Computed values

PBEsol+DMFT run on YPd2AgGa2 (P-3m1) finished: calculated band gap = 0.0 eV
DFT-PBEsol run on SnSiGe2 (No. 156), under biaxial strain of +3% in the (0001) plane finished: calculated band gap = 0.0 eV
DFT-HSE06 run on bromellite (BeO), under uniaxial strain of +2% in the [1-100] direction finished: calculated band gap = 9.4 eV; vs expt.: unstrained BeO (wurtzite, P63mc): band gap 10.6 eV
r²SCANh run on ZnIn2TiO6 (No. 146), under uniaxial strain of -1.5% in the [0001] direction finished: calculated band gap = 3.8 eV
DFT-HSE06 run on InAl2PAs2 (No. 156) finished: calculated band gap = 1.6 eV
DFT-PBEsol run on Ba2CdTeO6 (No. 148), under biaxial strain of +1.2% in the (0001) plane finished: calculated band gap = 1.3 eV; vs expt.: unstrained Ba2CdTeO6 (I4/m): band gap 3.3 eV (powder, diffuse reflectance)
AM05 run on NaLiBe2Sb2 (P-3m1), +2.4% uniaxial strain along [11-20] finished: calculated band gap = 0.6 eV
DD-r²SCANH run on ScO2 (No. 12) finished: calculated band gap = 6.2 eV
QSGW run on Sc2O2S (No. 164), under uniaxial strain of -3% in the [0001] direction finished: calculated band gap = 4.7 eV
evGW@r²SCAN run on Ge5Si3 (No. 215) finished: calculated band gap = 1.1 eV
HISS run on Mg2Pb2SnS5 (R3m) finished: calculated band gap = 0.9 eV
DFT-HSE06 run on KNaLi2Se2 (No. 99) finished: calculated band gap = 3.1 eV
HSE12s run on half-Heusler TiIrAs finished: calculated band gap = 1.7 eV
DFT (LDA) run on YAuZnAl2 (No. 107) finished: calculated band gap = 0.0 eV
DFT (LDA) run on Al4SiC4 (No. 186), under biaxial strain of +1.5% in the (0001) plane finished: calculated band gap = 1.1 eV; vs expt.: unstrained Al4SiC4 (hexagonal, P63mc): band gap 2.4 eV (single crystal, UV-Vis-NIR transmittance)
DFT-HSE06 run on ZnGa2GeN4 (No. 121) finished: calculated band gap = 3.0 eV; vs expt.: ZnGa2GeN4 (alloy, P63mc): band gap 3.02 eV